With MACE-MPA-0 (machine-learned potential), we obtain for InAl3AsBi3 [Cm, No. 8] (+2.4% biaxial strain parallel to (001)) an energy relative to the unstrained cell of 6.044 meV/atom and a mean in-plane stress, positive in tension of 1.256 GPa.
Calculations on CSi3 [C2, No. 5] with r2SCAN yield a theoretical band gap of 0.00 eV.
With GFN1-xTB (tight binding), we obtain for a two-dimensional crystal of Nb3S5Te a density of states within about 0.2 eV of the Fermi level of 1.534 states/eV per atom.
Calculations on Li2ScTa [Pmm2, No. 25] ([100] axis strained uniaxially by +0.75%) with PBEsol yield a volume of 18.7 Å³/atom.
Calculations on AsTaO4 [Cmmm, No. 65] with TPSS yield a theoretical smallest direct gap of 1.284 eV.
With PBEsol, we obtain for olivine LiFePO4 (-3% biaxial strain parallel to (001)) (remark: not the ground state) a net magnetic moment of 0.57 μB/atom. As measured, unstrained LiFePO4 (orthorhombic olivine, Pnma) has a saturation moment per atom of 0.6286 μB (single crystal, in a saturating field, 5 K, pulsed-field magnetization).
Calculations on SiSn [R3m] (-1.5% biaxial strain in the (0001) plane, other dimensions held) with PBE (remark: doubtful) yield an energy relative to the unstrained cell of 5.186 meV/atom.
With rev-vdW-DF2, we obtain for SnZnO2 [Cm, No. 8] a formation energy of -1.37 eV/atom.